Simulation summary

With HSE06@PBE, we obtain for wurtzite ClLi (+4.5% shear strain between [0001] and [11-20]) a calculated min. direct gap of 7.255 eV. When unstrained ClLi (rock salt, Fm-3m) is measured, the band gap is 9.4 eV (mostly low-temperature values). Calculations on monoclinic Ni₄Pd₃Si [#6] (on the lattice of Ni4SiGe3) with GGA-PBE yield a density of states N(E) averaged over approximately E_F ± 0.2 eV of 1.159 states/eV per atom, a spin polarization near E_F of -27.94 % and a maximum site-projected spin moment of 0.415 μB. With PET-MAD-S 1.6 (machine-learned potential), we obtain for orthorhombic ordered Ta₀.₂₅Nb₀.₇₅Bi [#25] a softest optical mode frequency at q = 0 (negative if unstable) of 41.77 cm⁻¹. Calculations on trigonal AgAl₂Cu [#164] with EAM (force field) yield an elastic stiffness c11 of 82.40 GPa, an elastic stiffness c12 of 97.26 GPa, an elastic stiffness c13 of 82.99 GPa, an elastic stiffness c33 of 114.8 GPa and an elastic stiffness c44 of 35.52 GPa. With r²SCAN, we obtain for monoclinic AlInN₄ScY [#8] (+1.2% uniaxial strain along [001]) a hole effective mass (harmonic mean over directions) of 0.712 m_0, a ΔE vs. the undeformed cell of 0.667 meV per atom and a uniaxial normal stress (compression negative) of 1.605 GPa. With PW91, we obtain for HfZrNb2O8 [Pmm2] (-1% biaxial strain in the (001) plane) a volume of 10.9 A^3/atom. With PET-OMat-S (machine-learned potential), we obtain for hcp Sc [#194] a volume of 24.7 A^3/atom. Experiment gives it a volume of 24.81 Å³/atom (diffraction). With HSE, we obtain for In3GaP4 [P-43m] a calculated bandgap energy of 1.47 eV. Experimentally, In0.75Ga0.25P (P63mc) has a band gap of 1.6 eV (nanostructure, 10 K, photoluminescence assigned to band-to-band emission). Calculations on tetragonal Cs₂F₆MgNi [#123] with r²SCAN yield a magnetization M of 0.00 Bohr magnetons per atom. With MACE-MPA-0 (machine-learned potential), we obtain for Sr2RuNbO6 [P4/mmm] (-1% uniaxial strain along [110]) a volume of 13.3 A^3/atom. Calculations on tetragonal CoFe₂Pd₅ [#123] with PET-OMat-S (machine-learned potential) yield a volume of 14.1 A^3/atom. Calculations on NaSr2SiI [P4mm] (+2% uniaxial strain along [001]) with PBEsol+D3(BJ) (remark: without LO-TO splitting) yield a maximum zone-center phonon frequency (no LO-TO splitting) of 292 cm⁻¹.